Calculated properties

We ran DFT (PBEsol) on Pb3Zr2O7 (I4/mmm) (P = 3 GPa) and found that its theoretical band gap is 2.0 eV.
We ran HSEsol on ordered In0.2Ga0.6Al0.2As (Imm2) (Imm2-ordered, unlike-pair fraction 40%) and found that its theoretical band gap is 1.2 eV.
When ordered Cd0.5Zn0.5Se (R3m) ((0001)-plane biaxial strain: +1%) is calculated with HSE06@PBE, the theoretical band gap is 1.7 eV. Experiment gives unstrained Cd0.5Zn0.5Se (alloy, F-43m) a band gap of 2.1 eV (experimental value quoted from Adachi's 2009 compilation).
We ran PBE0@PBE on α-Sr3P2O8 (R-3m) (-1% uniaxial strain along [11-20]) and found that its theoretical band gap is 8.3 eV.
When ordered Hf0.25Ti0.75O2 (P-4m2) is calculated with r2SCAN meta-GGA, the theoretical band gap is 2.7 eV.
We ran HSE06@PBE on ordered ZnSn0.5Si0.5O3 (R3) ((0001)-plane biaxial strain: +1.2%) and found that its theoretical band gap is 4.0 eV.
We ran PBE+D3(BJ) on ZrGeTe4 (Cmc2_1) (uniaxial [001] strain of -1.2%) and found that its theoretical band gap is 0.2 eV. Experiment gives unstrained ZrGeTe4 (Cmc21) a band gap of 0.5 eV (photoresponse onset).
We ran HSE06 hybrid DFT on cubic tin(IV) oxide (Pa-3) and found that its theoretical band gap is 2.4 eV. As measured, SnO2 (phase not stated) has a band gap of 3.5 eV (before swift heavy ion irradiation).
We ran revPBE on Zr2PtNiSi4 (Pm) and found that its theoretical band gap is 0.0 eV.
We ran HSE06 hybrid DFT on a 2D sheet of FeGaO2Br2 and found that its theoretical band gap is 2.8 eV.
When ordered Ge0.875Si0.125 (Amm2) ([001]–[100] shear strain: +6.75%) is calculated with HSE06 hybrid DFT, the theoretical band gap is 0.0 eV.
We ran B3LYP on cadmium zirconate (R3c) and found that its theoretical band gap is 4.7 eV.
When ZrTiSe4 (Pmmn) is calculated with HSEsol (remark: doubtful: the step to a band edge, which was taken from another method's bands, may not hold here), the theoretical band gap is 0.8 eV.
When a 2D sheet of SnSb2Te4 (biaxial in-plane strain ε = +1.5%) is calculated with HSE06@PBE, the theoretical band gap is 0.7 eV.
We ran HSE03 on a 2D sheet of BiSbSe2Te and found that its theoretical band gap is 1.2 eV.
When In4Te2SeS (P3m1) (-1.5% biaxial strain in the (0001) plane) is calculated with HSE06 hybrid DFT, the theoretical band gap is 0.8 eV.
When a sheet of TiSe2 is calculated with GFN1-xTB (tight binding) (remark: doubtful: so small a gap may close between the k-points), the theoretical band gap is 0.0 eV.
We ran DFT (PBE) on Nb2Zr2N3 (I4/mmm) (uniaxial [110] strain of +2.4%) and found that its theoretical band gap is 0.0 eV.
We ran r2SCAN meta-GGA on Fe5Co2 (Fmmm) ((001)-plane biaxial strain: +1.6%) and found that its theoretical band gap is 0.0 eV.
When Pb3TiZr2O9 (Cmmm) (at 12 GPa) is calculated with DFT-LDA, the theoretical band gap is 2.4 eV.
We ran DFT-LDA on Fe2Co2Pd (I4mm) ((100)-plane biaxial strain: +0.75%) and found that its theoretical band gap is 0.0 eV.
When ordered YScAl0.5In0.5N3 (P2/m) is calculated with LAK, the theoretical band gap is 1.4 eV.
When ZrTiInN (P-6m2) (-0.75% biaxial strain in the (0001) plane) is calculated with PW91, the theoretical band gap is 0.0 eV.
When BeBr2 (Ibam) is calculated with PBE+D3(BJ), the theoretical band gap is 5.3 eV.
When TaNBr (P-3m1) (ε_biax = +4.5% in the (0001) plane, all other strains zero) is calculated with DFT (PBE), the theoretical band gap is 0.0 eV.
We ran DFT (PBEsol) on ordered Sc0.5In0.5N (I4_1/amd) (P = 5 GPa) and found that its theoretical band gap is 1.7 eV.
We ran mBJ on ordered ZrGe0.5Si0.5O4 (Cmm2) and found that its theoretical band gap is 3.9 eV.
When PbZrO2Se (P4/mmm) is calculated with DFT (PBE), the theoretical band gap is 1.0 eV.
When Ge2Si2C (R3m) (-2% biaxial strain in the (0001) plane) is calculated with DFT (PBEsol), the theoretical band gap is 0.0 eV.
When WSSe (P-3m1) is calculated with PBE0@PBE, the theoretical band gap is 1.8 eV. Experimentally, WSSe (P3m1) has an optical gap of 1.9 eV (film, 1 layer, 0 K, photoluminescence).
When RuFeTe4 (P2/m) (uniaxial [010] strain of +2%) is calculated with TASK, the theoretical band gap is 0.6 eV.
When Ca3ZnS4 (Pm-3m) is calculated with HSE06 hybrid DFT, the theoretical band gap is 0.3 eV.